ThCr2Si2-type LaNi2As2, (101) surface plane, 11.4-Å-thick slab by r2SCAN => mean distance to the nearest neighbour 2.456 Å, distance between the film's outermost nuclei 10.46 Å, shortest distance between two atoms 2.261 Å
YbGePI (R3m, No. 160), atomically thin sheet, 3-layer by rev-vdW-DF2 => mean distance to the nearest neighbour 2.770 Å, height between the outermost atoms 20.72 Å, mean spacing of the layers 7.890 Å
Hf2SSeTe2 (P3m1, No. 156), Cl_S, on 1 of 4 sublattice sites by optB88-vdW => density of states within about 0.4 eV of the Fermi level 0.425 states/eV per atom
ReRu3 intermetallic (P6_3/mmc, No. 194), (0001) surface plane, 8.6-Å-thick slab by PBEsol => surface energy 3.2 J/m2
cobalt nickel silicide CoNi2Si6 (P-3m1, No. 164), (11-20) surface plane, 3.8-Å-thick slab by PET-OMat-S (machine-learned potential) => surface energy 1.4 J/m2
bcc Fe by WC => density of states within about 0.2 eV of the Fermi level 0.968 states/eV per atom, mean Fermi velocity 4.039 10⁵ m/s, spin polarisation near the Fermi level 46.51 %, largest spin moment on one atom 2.180 μB [lab value: ordered moment = 2.2 μB (bcc, for Fe, 0 K, neutron diffraction)]
CrOCl (Pmmn), sheet, 1 layer by rVV10 => cleavage energy 0.3 J/m2
ZrSiSe (P4/nmm, No. 129), (100) surface plane, 7.2-Å-thick slab by SCAN => theoretical band gap 0.2 eV
TiVSiGe (Pmm2, No. 25), Ta_Ti (next to 4 Ge, 2 Si and 6 Ti), on 1 of 8 sublattice sites by PBE => substitution energy 0.6 eV
zinc tin oxide ZnSnO2 (Cm, No. 8) by SevenNet-l3i5+D3(BJ) (machine-learned potential) => volume 16 Å³/atom
Pt2GeSi (Pmma) by LDA => density of states within about 0.2 eV of the Fermi level 0.181 states/eV per atom
lead cadmium telluride PbCdTe2 (R-3m, No. 166), neutral V_Cd, 28-atom simulation cell by PBEsol => mean outward shift of the defect site's first shell of neighbours 0.044 Å, largest shift of a host atom 0.077 Å
hafnium tantalum niobium carbide HfTaNb2C4 (Cmmm, No. 65), O_C (next to 2 Hf, 2 Nb and 2 Ta), with 25% oxygen by PBE => density of states within about 0.4 eV of the Fermi level 0.304 states/eV per atom
CdZn2SSe2 (Cm, No. 8) by MACE-MPA-0 (machine-learned potential) => formation energy -0.7 eV/atom
cesium hafnium fluoride Cs2HfF6 (P-3m1, No. 164) by PET-MAD-S 1.6 (machine-learned potential) => volume 19 Å³/atom [lab value: volume = 19.65 Å³/atom (diffraction)]
W2SeTe3 (Pm, No. 6), atomically thin sheet, 1L by PBE+D3(BJ) (remark: doubtful) => electron affinity 4.4 eV